Simulation summary

compound	symmetry	system	theory	remark	result	measured
Mg7ZnO8	P2/m	-	r²SCAN	-	shortest distance from Zn to its first shell of neighbours 2.128 Å; longest distance from Zn to its first shell of neighbours 2.132 Å	-
Eu3Fe2Sn3	Cmcm	-	PBE+U	-	magnetic moment 1.98 μB per atom	-
orthorhombic tridymite (SiO2)	C2221	+2% biaxial strain in the (001) plane, other dimensions held	HSE06@PBE	-	computed band gap 7.34 eV	unstrained SiO2 (phase not stated): band gap 9.0 eV (indirect)
Cu2ScAlO4	P-3m1	-	SevenNet-l3i5 (machine-learned potential)	-	bulk modulus 148 GPa	-
LuCuNI	P3m1	-	GGA-PBEsol	-	hole mass (harmonic mean over directions) 0.506 m_e	-
BaSrZrSnO6	F-43m	-	GGA-PBE	doubtful	electron effective mass 0.40 electron masses	-
PdSi	P213	-	GGA-PBE	-	volume 14.5 Å³ per atom	PdSi (Pnma): volume 14.51 Å³/atom (diffraction)
osbornite (TiN)	-	+2% uniaxial strain along [001], other dimensions held	LDA	-	density of states at the Fermi level 0.403 states/eV per atom; mean Fermi velocity 7.391 10⁵ m/s; energy relative to the unstrained cell 7.562 meV/atom; uniaxial stress, positive in tension 12.43 GPa	-